* Ni₄TiGeO₈ [No. 216], +1.5% isotropic strain within the (111) plane: rigid-ion Morse (force field) E_strained − E_unstrained 5.047 meV/atom, average of the two in-plane principal stresses (tension taken as positive) 5.072 GPa
* YGaN2 [P4/mmm]: PBEsol bulk modulus 168 GPa
* WMoCo₆ [No. 187], +0.5% isotropic strain within the (0001) plane: PBEsol cell volume per atom 11.2 Å³/atom
* BiRu₂AsO₆ [No. 146], (0001) biaxial strain, ε∥ = +1%, ε⊥ = 0: PBEsol nearest-neighbor distance averaged over all atoms 2.035 Å, shortest bond length from As to its first coordination sphere 1.988 Å, largest As–ligand distance in the first coordination shell 1.988 Å
* cubic BAs [F-43m], -0.5% biaxial strain in the (001) plane: PBE E_strained − E_unstrained 0.682 meV/atom, average of the two in-plane principal stresses (tension taken as positive) -1.527 GPa
* Ge₂ZrNbO₆ [No. 38]: MACE-MPA-0 (machine-learned potential) bulk modulus 80 GPa
* rock-salt InTe, -1% isotropic strain within the (001) plane: revPBE calculated E_gap 0.00 eV; vs experimental value: unstrained InTe (tetragonal TlSe-type, I4/mcm): band gap 0.4 eV (77 K, scanning tunnelling spectroscopy)
* Sc₂AlP₃ [No. 187]: LDA mean density of states in a window of roughly ±0.2 eV centred on EF 0.194 states/eV per atom
* TiGeCSi [No. 156]: vdW-DF-cx (remark: doubtful: it includes the strain energy of another functional's geometry) E_form -0.01 eV atom⁻¹
* HfTa2ZrSi4 [Pmm2]: rev-vdW-DF2 mean density of states in a window of roughly ±0.2 eV centred on EF 0.494 states/eV per atom
* Cd₂SSe [No. 156]: GLLB-SC average electron effective mass 0.13 m0
* Mg₃ZnSe₄ [No. 221]: PBE+D3(BJ) (remark: doubtful) mean density of states in a window of roughly ±0.2 eV centred on EF 0.053 states/eV per atom